With rev-vdW-DF2, we obtain for orthoferrite SmFeO3 (Pnma) a mean atomic volume of 11.6 Å³/atom. In experiments on it, the volume is 11.63 Å³/atom (diffraction). With LDA, we obtain for thiospinel iron chromium sulfide a magnetic moment of 0.30 μB/atom. In the lab, FeCr2S4 (Fd-3m) shows a saturation moment per atom of 0.214 μB (spinel). Calculations on rutile TiO2 (P42/mnm) with MS2 yield a formation energy from the elements of -3.17 eV atom⁻¹. Experiment gives TiO2 (P42/mnm) a formation enthalpy of -944 kJ/mol (rutile, 298 K). With PBEsol, we obtain for A15 Cr3Ga a lattice parameter along the a axis of 4.536 Å. When it is measured, a = 4.64 Å (Cr3Si type). Calculations on cubic Laves phase LaRh2 with SCAN yield a lattice parameter along the a axis of 7.622 Å. Measurements on it find a = 7.646 Å (C15, X-ray diffraction). With LDA, we obtain for monoclinic strontium magnesium fluoride (SrMgF4) (P21) a mean atomic volume of 12.5 Å³/atom. When it is measured, the volume is 13.31 Å³/atom (298 K, diffraction). Calculations on Bi2Hg3S2Cl8 (C2/m) with HSE06 yield a lattice parameter along the a axis of 13.129 Å, a unit-cell edge length b of 7.547 Å, a lattice constant c of 9.481 Å and an angle between the a and c axes of 116.62 °. In experiments on Bi2Hg3S2Cl8 (C2/m), a = 12.938, b = 7.383, c = 9.261 Å (on the paper's own axes). With HSE06+D3, we obtain for hcp terbium a mean atomic volume of 31.2 Å³/atom. In the lab, it shows a volume of 32.13 Å³/atom (diffraction). Calculations on monoclinic As1 K1 Se2 (Cc) (on the r2SCAN+rVV10 structure) with G0W0 from PBE yield a calculated band gap of 2.65 eV. With PBEsol, Reuss's bound at 300 K, on the crystal relaxed again in that, we obtain for szomolnokite (FeSO4·H2O) (C2/c) a bulk modulus B of 46 GPa. In the lab, it shows a bulk modulus of 45 GPa (high-pressure diffraction). Calculations on K2Mg(CO3)2 (R-3m) with r2SCAN0 yield a formation energy from the elements of -2.08 eV atom⁻¹. With revPBE+D3, we obtain for Cu2MgSiS4 (Pmn21) a mean atomic volume of 18.0 Å³/atom. Experimentally, Cu2MgSiS4 (Pmn21) has a volume of 18.83 Å³/atom (293 K, diffraction).